Calculated properties

* YLiTe2 in #164: r2SCAN heat of formation -1.52 eV/atom
* NbI2BrCl in Pmmm: r2SCAN+rVV10 heat of formation -0.94 eV/atom
* PbNiSi2O6 in C2/c: r2SCAN+U heat of formation -2.39 eV/atom
* Cu11Cs14O13 in #5: r2SCAN heat of formation -1.06 eV/atom
* CrFeAg2O4 in #10: r2SCAN heat of formation -1.39 eV/atom
* Co6Mn6BP5 in #11: r2SCAN heat of formation -0.57 eV/atom
* (PHClF)(PClF2) in P1: r2SCAN+D4 heat of formation -1.48 eV/atom
* NbLiO3 in #107: r2SCAN heat of formation -2.73 eV/atom [experiment: NbLiO3 (rhombohedral, R3c): formation enthalpy = -1342 kJ/mol (powder, 298 K, oxide melt solution calorimetry with thermochemical cycle)]